Simulation summary

* ordered MgS0.8Te0.2 (I-4m2, tetragonal), (100) surface plane, 8.3 Å thick film: LDA VBM depth below vacuum 5.25 eV
* GeSiO4 (Cmmm), (010) surface, 12.3 Å film: GGA-PBE VBM depth below vacuum 7.76 eV
* ordered Ga0.5Al0.5P (R3m, rhombohedral), neutral gallium self-interstitial, 28-atom simulation cell, with respect to the elemental phases: PBE+D3(BJ) (remark: doubtful: it includes the strain energy of another functional's geometry) formation energy 3.19 eV
* zirconium oxide (ZrO2), (010)-oriented slab, ≈10 Å thick, O → S substitution at the outermost O sites: LDA VBM depth below vacuum 7.22 eV
* ferroelectric orthorhombic hafnium dioxide, (100) surface plane, 10.5 Å thick film: GGA-PBE (remark: doubtful: the cells may differ in a second way, such as a distortion that only some of them made, so their differences needn't come from the stated change) surface energy 1.25 J/m^2
* tantalum disilicide (TaSi2), (0001)-oriented slab, ≈9 Å thick, Ta → Nb substitution at the outermost Ta sites: GGA-PBEsol vacuum work function 4.09 eV
* ordered Ta0.5Nb0.5N (P-6m2, hexagonal), (11-20) surface plane, 4.4 Å thick film: GGA-PBEsol DOS within ~0.2 eV of EF 0.729 states/eV per atom
* WVO4 (Cmmm, orthorhombic): GGA-PBE (remark: doubtful: it includes the strain energy of another functional's geometry) heat of formation -2.12 eV/atom
* fluorite-type PtAl2 (Fm-3m), Pb substituting for Al, 1 in 16: LDA DOS within ~0.4 eV of EF 0.388 states/eV per atom
* Zr2TiC3 (Immm, orthorhombic), (001) surface plane, 9.7 Å thick film: GGA-PBE DOS within ~0.2 eV of EF 0.240 states/eV per atom
* HgBrI (P-4m2, tetragonal), copper-on-mercury substitution (next to 4 Br), on 1 of 8 sublattice sites: RPBE+D3 (remark: doubtful: the moment doesn't fit the electron count, so bands are partly filled on this k-mesh) total spin magnetic moment of the cell 0.833 μ_B, largest local magnetic moment (spin contribution) 0.304 μ_B
* magnesium germanium diphosphide (MgGeP2) (I-42d, tetragonal), (110) surface plane, 4.1 Å thick film: r²SCAN surface energy 0.70 J/m^2
* HfTi5N6 (P2/m, monoclinic): PET-OMat-S (machine-learned potential) heat of formation -1.78 eV/atom
* Cr2O3 (R-3c): LDA largest local magnetic moment (spin contribution) 2.433 μ_B; vs experiment: ordered moment 2.8 μB (corundum, for Cr, neutron diffraction)
* Sn4SiGe3O16 (Immm, orthorhombic): r2SCAN+rVV10 electron band mass 0.24 mₑ
* ordered Si0.5Ge0.125Sn0.375 (P2, monoclinic), arsenic-on-tin substitution (next to 2 Si and 2 Sn), on 1 of 12 sublattice sites: LDA substitution energy 0.05 eV
* GaAl2N3 (P3m1, trigonal), neutral vacancy on the aluminum sublattice (site 1 of 2), 24-atom simulation cell, with respect to the elemental phases: r²SCAN (remark: doubtful: it includes the strain energy of another functional's geometry) formation energy 9.10 eV
* hcp scandium, substitutional titanium, on 1 of 36 sublattice sites: revPBE (remark: doubtful: it includes the strain energy of another functional's geometry) substitution energy 0.32 eV
* B20 PtAl (P213): PET-OMAD-S (machine-learned potential) heat of formation -1.04 eV/atom; vs experiment: formation enthalpy -199.9 kJ/mol (quoted from the de Boer and Pretorius compilations)
* hexagonal GeSb4Te7 (P-3m1): AM05 calculated maximum bandgap in the neighbourhood of the Fermi energy 0.229 eV, calculated E_LUMO − E_HOMO 0.229 eV; vs experiment: GeSb4Te7 (amorphous): optical gap 0.5 eV (film, optical transmission)
* NiSi2 (Fm-3m), (111) surface, 12.6 Å film: GGA-PBE surface energy 1.00 J/m^2
* PbSi2Ge3 (P3m1, trigonal), (11-20) surface plane, 4.1 Å thick film: GGA-PBE DOS within ~0.2 eV of EF 0.498 states/eV per atom
* InGaAsSb (P3m1, trigonal): PET-OMAD-S (machine-learned potential) volume per atom 28.5 Å3/atom
* PtPdSi2 (P21/m), (010) surface, 7.2 Å film: GGA-PBE mean NN distance 2.399 Å, vertical distance between the film's topmost and bottommost nuclei 5.326 Å, minimum atomic pair distance r_min 2.356 Å
* ScCuSi (P-62m, hexagonal), arsenic-on-silicon substitution (next to 6 Cu and 3 Sc), on 1 of 9 sublattice sites: GGA-PBE substitution energy -0.29 eV
* TaAsP (C2/m, monoclinic), (100) surface plane, 4.0 Å thick film: r²SCAN calculated band gap Eg 0.00 eV
* Co3Cu (Pm-3m, cubic): MEAM (force field) compression modulus 177 GPa
* Ru (Fm-3m), Au substituting for Ru, 1 in 27: GGA-PBEsol lattice parameter a 3.779 Å, avg. dopant–NN distance (12 neighbors) 2.726 Å, volume change per atom 0.893 %
* In3Ga3AsP5 (Cm, monoclinic): MACE-MPA-0 (machine-learned potential) volume per atom 24.3 Å3/atom
* dimagnesium silicide (Mg2Si) (Fm-3m, cubic), (110) surface plane, 4.5 Å thick film: RPBE EA 3.07 eV
* ottemannite ditin trisulfide, (010) surface plane, 5.7 Å thick film: GGA-PBE EA 4.10 eV; vs experiment: Sn2S3 (Pnma): electron affinity 3.56 eV (single crystal, 300 K, XPS and IPES)
* CoCu3 (Cmcm, orthorhombic): r²SCAN calculated band gap Eg 0.00 eV